First-principles data

Compound  Symmetry  System  Theory  Remark  Result  observed
Ti  Fm-3m  -  PBEsol  -  bulk elastic modulus 114 GPa  Ti (P63/mmc): bulk modulus 105.1 GPa (300 K)
ordered AlP0.5Sb0.5  R3m  Pm order with 50% unlike pairs  PBEsol  -  atomic volume 24.6 Å^3/atom  -
tetragonal rutile vanadium dioxide  -  spins alternating (110) planes  PBE  -  density of electronic states g(E) within roughly 0.4 eV on either side of the Fermi level 0.722 states/eV per atom; maximum spin magnetic moment on a single atom 0.673 Bohr magnetons; energy relative to the ferromagnetically initialized configuration 66.61 meV per V atom  -
SnCO4  C2/m  -  PBE  -  effective mass of electrons 0.51 m_0  -
GeBiInTe4  I-4m2  -  PET-OMAD-S (machine-learned potential)  without LO-TO splitting  highest Γ-point phonon frequency 125 cm^-1  -
MnPdCo2Ni4  Pmm2  -  PET-OMat-S (machine-learned potential)  without LO-TO splitting  highest Γ-point phonon frequency 269 cm^-1  -
CdO  Fm-3m  -  LDA  -  atomic volume 12.7 Å^3/atom  volume 12.95 Å³/atom (diffraction)
hexagonal close-packed yttrium  -  at 4.5 GPa  PBE  -  density of electronic states g(E) within roughly 0.2 eV on either side of the Fermi level 1.902 states/eV per atom  -
YHfZr3AlN2  P3m1  -  PBEsol  -  Fermi-level density of states 0.641 states/eV per atom  -
SrMn2As2  P-3m1  on the lattice of SrMn2P2  r2SCAN  -  calculated VBM–CBM gap 0.00 eV  -
MgZnO2  P3m1  P3m1 order with 50% unlike pairs  PBE  -  unit cell dimension a 3.301 Å; c lattice constant 10.39 Å; mass per unit volume 4.122 g/cm3; mean NN distance 1.996 Å  -
CoNiF4  Cmmm  -  optB88-vdW  -  net spin moment 0.17 μB per atom  -
ordered Al0.75In0.25As  P-43m  +1% uniaxial strain along [110]  MACE-MPA-0+D3(BJ) (machine-learned potential)  -  atomic volume 24.1 Å^3/atom  -
L10 PdNi  P4/mmm  -  PET-OMat-S (machine-learned potential)  -  VRH shear modulus G 65.79 GPa; modulus of elasticity (Hill average) 175.4 GPa; elastic modulus C11 267.5 GPa; elastic modulus C12 106.9 GPa; elastic modulus C13 154.6 GPa; elastic modulus C33 211.5 GPa  -
K3TaNb2O9  P4/mmm  +3.38% shear strain between [001] and [110]  HSE06@PBE  -  calculated minimum vertical band gap 3.908 eV  -
Zr2P2ClBr  -  sheet, -2% biaxial strain in its plane  HSE06  -  calculated VBM–CBM gap 0.00 eV  -
ZrS2  P21/c  +1.5% uniaxial strain along [001]  PBEsol  -  directionally averaged hole effective mass (harmonic mean) 0.425 m_0; ΔE vs. the undeformed cell 0.845 meV atom⁻¹; axial stress under uniaxial loading (tensile positive) 1.017 GPa  -
CsCl-type cobalt monosilicide  Pm-3m  -  PBE  -  net spin moment 0.30 μB per atom  -
eta2-AlCu  C2/m  +1.6% uniaxial strain along [100], other dimensions held  PET-OMAD-S (machine-learned potential)  -  ΔE vs. the undeformed cell 1.887 meV atom⁻¹; axial stress under uniaxial loading (tensile positive) 2.738 GPa  -
TaTi2C2N  P-3m1  -  PET-OMAD-S (machine-learned potential)  without LO-TO splitting  highest Γ-point phonon frequency 698 cm^-1  -
In2S3 (indium(III) sulfide)  R-3m  +1.5% biaxial strain in the (0001) plane, other dimensions held  r2SCAN+rVV10  -  calculated minimum vertical band gap 1.375 eV  unstrained In2S3 (β, I41/amd): smallest direct gap 2.03 eV (300 K, optical)
B2 MgLa  Pm-3m  -1% biaxial strain in the (001) plane  PBE  without LO-TO splitting  highest Γ-point phonon frequency 196 cm^-1  -
Cr2AlNbSe6  R3  -  LAK  -  density of electronic states g(E) within roughly 0.2 eV on either side of the Fermi level 0.242 states/eV per atom; spin polarisation near the Fermi level -99.60 %; maximum spin magnetic moment on a single atom 2.912 Bohr magnetons  -
MgCuSSe  P3m1  -  LDA  -  atomic volume 20.6 Å^3/atom  -